{"formula": "S (sulfur)", "sg": "P3221", "xc": "PET-OMat-S (machine-learned potential)", "average volume per atom [Å3/atom]": 34, "lab value": "S (Fddd): volume 25.52 Å³/atom (diffraction)"}
{"formula": "Sn2HfSr3O9", "sg": "P4/mmm", "xc": "r2SCAN", "electron effective mass m* [m₀]": 0.28}
{"formula": "L11 PtCo", "sg": "R-3m", "case": "uniaxial strain ∥ [0001]: -4.5%", "xc": "MEAM (force field)", "average volume per atom [Å3/atom]": 13, "lab value": "unstrained PtCo (P4/mmm): volume 13.34 Å³/atom (diffraction)"}
{"formula": "GaSe (gallium selenide)", "case": "isolated sheet", "xc": "r2SCAN", "ionization potential [eV]": 6.0}
{"formula": "Al2CoTi", "sg": "Fm-3m", "case": "at a pressure of 4.5 GPa", "xc": "PBE", "calculated bandgap energy [eV]": 0.0}
{"formula": "VTiC2", "sg": "P4/mmm", "xc": "PET-OMat-S (machine-learned potential)", "formation energy [eV per atom]": -0.7}
{"formula": "ScLi5N2Te", "sg": "P4/mmm", "xc": "PET-OMat-S (machine-learned potential)", "C44 [GPa]": 18.67}
{"formula": "PbCl2 (lead chloride)", "sg": "P-3m1", "xc": "rev-vdW-DF2", "average volume per atom [Å3/atom]": 31, "lab value": "PbCl2 (Pnma): volume 25.91 Å³/atom (diffraction)"}